Computed values

| crystal | symmetry | system | functional | remark | result | lab value |
|---|---|---|---|---|---|---|
| tausonite (strontium titanate) | - | - | PET-MAD-S 1.6+D3(BJ) (machine-learned potential) | - | shear modulus (Hill average) 118.0 GPa; Young's modulus (Hill average) 290.3 GPa; elastic constant C11 341.7 GPa; elastic constant C12 98.09 GPa; elastic constant C44 115.5 GPa | shear modulus 116.78 GPa (perovskite, 298 K, Hill average of single-crystal elastic constants, ultrasonic pulse), Young's modulus 267 GPa, C11 311.6 GPa (cubic perovskite, single crystal, 295 K, resonant ultrasound spectroscopy), C12 102.5 GPa (single crystal, 293 K, ultrasonic), C44 123.6 GPa (cubic, single crystal) |
| GeH | P-3m1 | on the lattice of SiH | rev-vdW-DF2 | - | shear modulus (Hill average) 19.30 GPa; Young's modulus (Hill average) 47.50 GPa; elastic constant C11 122.1 GPa; elastic constant C12 40.79 GPa; elastic constant C13 11.11 GPa; elastic constant C33 16.20 GPa | - |
| TiSiO₄ (titanium orthosilicate) | F-43m | - | MACE-MPA-0+D3(BJ) (machine-learned potential) | - | shear modulus (Hill average) 25.99 GPa; Young's modulus (Hill average) 72.11 GPa; elastic constant C11 127.8 GPa; elastic constant C12 95.69 GPa; elastic constant C44 35.93 GPa; Poisson's ratio (Hill average) 0.387 | - |
| GaIn₂LaO₆ | R3 | - | PBE | - | shear modulus (Hill average) 51.96 GPa; Young's modulus (Hill average) 137.9 GPa; elastic constant C11 239.7 GPa; elastic constant C12 127.4 GPa; elastic constant C13 78.80 GPa | - |
| GdPtHgCd | F-43m | - | SevenNet-l3i5 (machine-learned potential) | - | shear modulus (Hill average) 9.79 GPa; Young's modulus (Hill average) 28.15 GPa; elastic constant C11 83.81 GPa; elastic constant C12 71.06 GPa; elastic constant C44 13.05 GPa | - |
| CHf₂O | R-3m | - | SevenNet-l3i5 (machine-learned potential) | - | shear modulus (Hill average) 74.39 GPa; Young's modulus (Hill average) 198.5 GPa; elastic constant C11 348.9 GPa; elastic constant C12 171.4 GPa; elastic constant C13 131.9 GPa; elastic constant C33 259.6 GPa | - |
| ordered Ba₀.₅Ca₀.₅TiO₃ | P4mm | - | rigid-ion Morse (force field) | doubtful | shear modulus (Hill average) 90.98 GPa; Young's modulus (Hill average) 231.2 GPa; elastic constant C11 247.6 GPa; elastic constant C12 137.1 GPa; elastic constant C13 125.2 GPa; elastic constant C33 243.5 GPa | - |
| Ge₃Ni₂Pt₄ | Amm2 | - | PET-OMat-S (machine-learned potential) | - | shear modulus (Hill average) 26.02 GPa; Young's modulus (Hill average) 74.24 GPa | - |
| SbIn3O6 | R3 | - | SevenNet-0 (machine-learned potential) | - | shear modulus (Hill average) 41.54 GPa; Young's modulus (Hill average) 111.7 GPa; elastic constant C11 212.0 GPa; elastic constant C12 132.5 GPa; elastic constant C13 83.44 GPa; elastic constant C33 123.5 GPa | - |
| CuO (cupric oxide) | P4₂/mmc | - | PET-OMat-S (machine-learned potential) | - | shear modulus (Hill average) 24.00 GPa; Young's modulus (Hill average) 68.35 GPa; elastic constant C11 206.8 GPa; elastic constant C12 76.11 GPa; elastic constant C13 129.1 GPa; elastic constant C33 342.2 GPa | CuO (C2/c): shear modulus 47 GPa (polycrystal, measured elastic data extrapolated to full density), Young's modulus 125 GPa (polycrystal, measured elastic data extrapolated to full density) |
| ordered Sn₀.₃Si₀.₇ | R3m | - | MACE-MPA-0 (machine-learned potential) | - | shear modulus (Hill average) 31.53 GPa; Young's modulus (Hill average) 82.98 GPa; elastic constant C11 118.3 GPa; elastic constant C12 53.67 GPa; elastic constant C13 49.52 GPa; elastic constant C33 134.9 GPa | - |
| ordered Sr₀.₅Ca₀.₅ZrO₃ | P4mm | - | rigid-ion Morse (force field) | doubtful | shear modulus (Hill average) 98.65 GPa; Young's modulus (Hill average) 251.0 GPa; elastic constant C11 415.0 GPa; elastic constant C12 68.59 GPa; elastic constant C13 67.55 GPa; elastic constant C33 415.5 GPa | - |